cubic double perovskite TaScSr₂O₆ by HSE06 -> theoretical band gap E_g 4.7 eV
ordered Mg₀.₅Zn₀.₅SnO₃ [No. 146] by HSE06@PBE -> theoretical band gap E_g 3.8 eV
Si3N4, (0001) film, about 7 Å thick, with As for the outermost N by HSE06@PBE -> theoretical band gap E_g 2.0 eV
ordered Mg₀.₂₅Zn₀.₅Cd₀.₂₅O [No. 6] by HSE06@PBE -> theoretical band gap E_g 2.4 eV
GeHf5N8 [Pm] by HSE06 -> theoretical band gap E_g 2.3 eV
galena (PbS), (001)-oriented surface, 14.7 Å thick film by PBEsol -> theoretical band gap E_g 0.7 eV [experiment: bulk PbS (Fm-3m): band gap 0.4 eV (bulk)]
ZnPS3 [C2/m] by PBE+D3(BJ) -> theoretical band gap E_g 2.0 eV [experiment: optical gap 3.4 eV]
ZrHf₂Se₆, 2D sheet by PBEsol -> theoretical band gap E_g 0.4 eV
Cs₂SiAs₂ [No. 72] by HSE06@PBE -> theoretical band gap E_g 1.8 eV
zinc-blende InSb(110) surface, 7.0 Å thick film by PBE -> theoretical band gap E_g 0.3 eV [experiment: bulk InSb (ZnS type, F-43m): band gap 0.17 eV (298 K)]
ordered Zr₀.₅Ti₀.₅N(112̄0) surface [No. 187], 7.6 Å thick film by r2SCAN -> theoretical band gap E_g 0.0 eV
zinc-blende ZnSe [F-43m] by PBEsol+D3(BJ) -> theoretical band gap E_g 1.5 eV [experiment: band gap 2.58 eV (sphalerite, at Γ)]
Ge3Sn4Si [Cm] by PBE -> theoretical band gap E_g 0.0 eV
SnPtLu [No. 189] by LDA (VWN) -> theoretical band gap E_g 0.0 eV
Ag₂O, film, in (111) orientation,, with a thickness of about 11 Å by HSE06+D3(BJ) -> theoretical band gap E_g 1.5 eV
2H-WSSe by GLLB-SC -> theoretical band gap E_g 1.3 eV [experiment: WSSe (P3m1): optical gap 1.89 eV (film, 1 layer, 4 K, reflectance contrast and photoluminescence)]
rucklidgeite (Bi₂PbTe₄), 2D sheet, 2-layer slab by vdW-DF-cx -> theoretical band gap E_g 0.7 eV [experiment: Bi2PbTe4 (R-3m): band gap 0.23 eV (an indirect gap, at 17 K, by angle-resolved photoemission, on a single crystal)]
cotunnite (PbCl₂) by HSE06@PBE -> theoretical band gap E_g 4.8 eV [experiment: band gap 4.88 eV (orthorhombic, 298 K)]
SnTiHf₂Pb₄O₁₂ [No. 44] by B3LYP -> theoretical band gap E_g 3.9 eV
anatase TiO2 [I41/amd] by r2SCAN -> theoretical band gap E_g 2.5 eV [experiment: band gap 3.23 eV (anatase)]
PtPb4 [P4/nbm], (101) surface, 8.9 Å film by PBEsol -> theoretical band gap E_g 0.0 eV [experiment: bulk PtPb4 (tetragonal, related to C16, P4/nbm): band gap 0 eV (a metal, no gap)]
hexagonal-diamond Ge [P63/mmc], (0001) surface, 6.7 Å film, hydrogen-capped by HSE06 -> theoretical band gap E_g 1.1 eV
wurtzite AlN [P63mc], (11-20) surface, 4.7 Å film by HSE06@PBE -> theoretical band gap E_g 3.2 eV [experiment: bulk AlN (wurtzite, P63mc): band gap 6.0 eV (300 K)]
wurtzite MgO(112̄0) surface, 8.3 Å thick film by LDA -> theoretical band gap E_g 2.8 eV [experiment: bulk MgO (Fm-3m): band gap 8.0 eV (probably optical gap)]
BiNaS₂(010) surface [No. 43], 8.7 Å thick film by PBE -> theoretical band gap E_g 0.9 eV [experiment: BiNaS2 (alloy, Fm-3m): band gap 1.4 eV (nanostructure, optical absorption)]
BiCoTi [No. 216] by HSEsol -> theoretical band gap E_g 1.2 eV
SnO₂, film, in (001) orientation,, thickness ≈ 8 Å, Se substituted for the outermost O by HSE06+D3(BJ) -> theoretical band gap E_g 1.4 eV
NaNO2 [Imm2], (010) surface, 5.4 Å film by PBE0@PBE -> theoretical band gap E_g 5.3 eV [experiment: bulk NaNO2 (Imm2): optical gap 3.22 eV (77 K, optical absorption onset)]
ScYN₂(110) surface [No. 123], 9.4 Å thick film by HSE06 -> theoretical band gap E_g 1.1 eV
In2AlP2As [Imm2], (100) surface, 8.3 Å film by PBE (remark: doubtful: the k-points may have missed a band edge, or a crossing of bands) -> theoretical band gap E_g 1.5 eV
GeSi₂N₄(010) surface [No. 11], 7.4 Å thick film by HSE06 -> theoretical band gap E_g 2.2 eV
Mg2SSe [R-3m] by HSE06 -> theoretical band gap E_g 2.9 eV